When unstrained Si3N4 (P63/m) is measured, the volume is 10.39 Å³/atom (200 K, diffraction). Calculations on beta-silicon nitride ((10-10)-plane biaxial strain: +1%) with PBEsol yield a cell volume per atom of 11 Å³ per atom.

Calculations on Ba3HfTi2O9 (space group P4mm) (-1% uniaxial strain along [001]) with MACE-MPA-0 (machine-learned potential) (remark: doubtful) yield a cell volume per atom of 14 Å³ per atom.

With PET-OMat-S+D3(BJ) (machine-learned potential), we obtain for WMo3S8 (space group Cm) a cell volume per atom of 18 Å³ per atom.

With LDA, we obtain for CuSb4AlTe8 (space group C2/m) (+2% uniaxial strain along [010]) a cell volume per atom of 28 Å³ per atom.

Calculations on InGa3Te2Se2 (space group No. 156) (under 4 GPa) with PBE+D3(BJ) yield a cell volume per atom of 26 Å³ per atom.

With GFN1-xTB (tight binding), we obtain for CdPb3Te4 (space group No. 221) ((001)-plane biaxial strain: +1.6%) a cell volume per atom of 31 Å³ per atom.

With MACE-MPA-0 (machine-learned potential), we obtain for HfZr2Ti2N5 (space group No. 160) ((0001)-plane biaxial strain: -0.75%) a cell volume per atom of 11 Å³ per atom.

Calculations on Hf4Sn2SiGeO16 (space group P-4m2) (-1.6% uniaxial strain along [110]) with r2SCAN yield a cell volume per atom of 12 Å³ per atom.

With PBE+D3(BJ), we obtain for PbHgSeTe (space group No. 156) a cell volume per atom of 38 Å³ per atom.

When GaP (F-43m) is measured, the volume is 20.24 Å³/atom (diffraction). Calculations on wurtzite GaP (space group P63mc) with r2SCAN yield a cell volume per atom of 21 Å³ per atom.

With LDA, we obtain for AlB2As3 (space group P3m1) (+1.6% biaxial strain in the (0001) plane) a cell volume per atom of 17 Å³ per atom.

Calculations on PbHgSTe (space group No. 25) with PBEsol yield a cell volume per atom of 29 Å³ per atom.

Calculations on YIn2GaO6 (space group No. 146) with PBE yield a cell volume per atom of 13 Å³ per atom.

Calculations on antiperovskite MgCNi3 (under 9 GPa) with PBEsol yield a cell volume per atom of 10 Å³ per atom.

With r2SCAN, we obtain for LaTi3Si4 (space group Pm) (-1.2% biaxial strain in the (010) plane) a cell volume per atom of 18 Å³ per atom.

Calculations on SrAl2ZrO6 (space group No. 155) (under 16 GPa) with PBEsol yield a cell volume per atom of 9 Å³ per atom.

Calculations on MgZn3S2Se2 (space group No. 156) (+1% uniaxial deformation along [1-100]) with PBEsol yield a cell volume per atom of 22 Å³ per atom.

With PBE, we obtain for Hf4C3N (space group No. 166) a cell volume per atom of 12 Å³ per atom.

With PBE, we obtain for Mn2Ni4HgGe (space group No. 166) a cell volume per atom of 13 Å³ per atom.

Experiment gives unstrained GeO2 (P42/mnm) a volume of 9.21 Å³/atom (diffraction). Calculations on rutile germanium dioxide ((001)-plane biaxial strain: +1.6%) with r2SCAN yield a cell volume per atom of 10 Å³ per atom.

Calculations on NaAu4Sb2 (space group No. 166) with PBE yield a cell volume per atom of 23 Å³ per atom.

With PBEsol, we obtain for MnCoPd3Ni3 (space group No. 115) ((001)-plane biaxial strain: +0.5%) a cell volume per atom of 12 Å³ per atom.

Calculations on ZrSiC2 (space group No. 156) with r2SCAN yield a cell volume per atom of 13 Å³ per atom.

Experiment gives ScAlO3 (Pnma) a volume of 9.30 Å³/atom (293 K, diffraction). Calculations on scandium aluminate (ScAlO3) (space group No. 221) with rigid-ion Morse (force field) yield a cell volume per atom of 10 Å³ per atom.

In the lab, K2TeOF4 (Cmcm) at ambient pressure shows a volume of 17.95 Å³/atom (diffraction). With PBEsol, we obtain for K2TeOF4 (space group No. 63) (under 10 GPa) a cell volume per atom of 14 Å³ per atom.

With r2SCAN, we obtain for ordered W0.75Mo0.25Si2 (space group No. 10) ((010)-plane biaxial strain: +3%) a cell volume per atom of 14 Å³ per atom.

Calculations on Ag3Cu3In2 (space group No. 25) (-2% uniaxial deformation along [100]) with PBEsol yield a cell volume per atom of 16 Å³ per atom.

Calculations on Zr4WC5 (space group R-3m) (-1% biaxial strain in the (0001) plane) with PBEsol yield a cell volume per atom of 12 Å³ per atom.

With LDA, we obtain for BiSb3Te6 (space group No. 160) ((0001)-plane biaxial strain: +0.5%) a cell volume per atom of 32 Å³ per atom.

In the lab, PbTiO3 (P4mm) shows a volume of 12.68 Å³/atom (298 K, diffraction). Calculations on tetragonal PbTiO3 (space group P4mm) with PBE+U yield a cell volume per atom of 14 Å³ per atom.

Calculations on LaYTaNbO8 (space group P2) (+0.75% biaxial strain in the (001) plane) with PBEsol yield a cell volume per atom of 13 Å³ per atom.

Experiment gives CuAlS2 (I-42d) a volume of 18.38 Å³/atom (diffraction). With PW91, we obtain for chalcopyrite copper aluminum disulfide a cell volume per atom of 19 Å³ per atom.